MgZn3O4 (space group Pmm2), at a pressure of 5 GPa
functional: r2SCAN
calculated band gap: 1.77 eV
experimental value: MgZn3O4 (alloy, P63mc): band gap = 3.83 eV (film, optical absorption)

cubic PbTiO3 (space group Pm-3m)
functional: GW (G0W0@LDA)
calculated band gap: 2.80 eV

B2 PdIn
functional: PBE
calculated band gap: 0.00 eV
experimental value: band gap = 0 eV (B2, a metal, no gap)

Sn2GeSeTe2 (space group P3m1), applied [1-100]–[0001] shear of +4.5%
functional: WC
calculated band gap: 0.21 eV

BaSrCdAs2 (space group P3m1), on the lattice of BaSrZnAs2
functional: HSE06+D3(BJ)
calculated band gap: 0.66 eV

Fe5Ni2Pt (space group Pm), at a pressure of 6 GPa
functional: rVV10
calculated band gap: 0.00 eV

germanium, two-dimensional crystal
functional: PBE+D3(BJ)
calculated band gap: 0.00 eV

VReS4 (space group P-6m2), +3% (0001) biaxial strain
functional: PBE+D3(BJ)
calculated band gap: 0.00 eV